DFT results

Compound  Symmetry  Method  Volume [Å³/atom]  expt.
rocksalt SZn  Fm-3m, no. 225  MACE-MPA-0 (machine-learned potential)  16.5  SZn (P63mc): volume = 19.81 Å³/atom (diffraction)
AgCuS  C2/m, no. 12  r2SCAN+D3(BJ)  16.1  AgCuS (Pmc21): volume = 17.58 Å³/atom (13 K, diffraction)